| Formula | Symmetry | Case | Functional | Remark | Result | experiment |
|---|---|---|---|---|---|---|
| Ti₄W₅ | #139 | +1.2% uniaxial strain parallel to [100] | r2SCAN | - | atomic volume 16.2 A^3/atom | - |
| HfVSb | #139 | (110) biaxial strain, ε = +1% | r2SCAN | - | DOS near E_F (about ±0.2 eV) 0.522 states/eV per atom; total energy per atom referenced to zero strain 4.004 meV/atom; direction-averaged in-plane stress σ_ip (positive for tension) 3.249 GPa | - |
| In2AlP2As | P3m1 | +0.8% biaxial strain in the (0001) plane | r2SCAN | - | atomic volume 25.0 A^3/atom | - |
| Ir₄NiCu | #156 | - | PBEsol | - | R(589 nm) 68.15 %; refractive index at a wavelength of 589 nm 3.182; imaginary part of the refractive index at 589 nm 4.740; refractive index at a wavelength of 193 nm 1.114; imaginary part of the refractive index at 193 nm 1.836 | - |
| WNi₂Ga | #123 | - | MACE-MPA-0 (machine-learned potential) | without LO-TO splitting | ω_max(Γ) 213 cm⁻¹ | - |
| SrCl2 | P-3m1 | - | r²SCAN+D3(BJ) | - | atomic volume 31.5 A^3/atom | SrCl2 (Fm-3m): volume 28.23 Å³/atom (diffraction) |
| AuFeClBr₃ | #1 | - | N12 | - | net spin moment 0.00 Bohr magnetons per atom | - |
| ordered Sr₀.₇₅Ca₀.₂₅O₃ | #5 | - | GLLB-SC | - | m_h* (harmonic average over directions) 2.597 mₑ | - |
| Nb₃Ti₄Ge₄ | #71 | - | r2SCAN | - | E_f -0.46 eV/atom | - |
| C5H6N2O5 | P-1 | -2.4% biaxial strain in the (001) plane | r²SCAN+D3(BJ) | - | average electron effective mass 4.32 mₑ | - |
| LiAlSe₂ (lithium aluminum diselenide) | #122 | - | r2SCAN | - | average electron effective mass 0.40 mₑ | - |
| PbZnTe₂ | #123 | - | r2SCAN | - | E_f -0.24 eV/atom | - |
| HfTiMn₂Cu₈Ga₄ | #139 | - | OFR2 | - | calculated bandgap energy 0.00 eV | - |
| Sn (elemental tin) | #63 | - | r2SCAN | - | lattice constant a 4.641 Å; b lattice parameter 12.91 Å; unit-cell edge length c 15.28 Å; mass density 5.170 g/cc; average nearest-neighbor distance 2.828 Å; shortest Sn–X distance (X in the first shell) 2.826 Å | Sn (white tin (tetragonal), I41/amd): density 7.31 g/cm³ |
| ZnAg3 | Pm-3m | - | MACE-MPA-0 (machine-learned potential) | - | polycrystalline shear modulus in the Voigt-Reuss-Hill approximation 25.64 GPa; polycrystalline Young's modulus (Hill) 69.43 GPa; C11 95.58 GPa; C12 71.09 GPa; C44 41.85 GPa; Hill-averaged Poisson ratio 0.354 | - |
| TaZnAl₂ | #139 | - | r2SCAN | - | atomic volume 15.6 A^3/atom | - |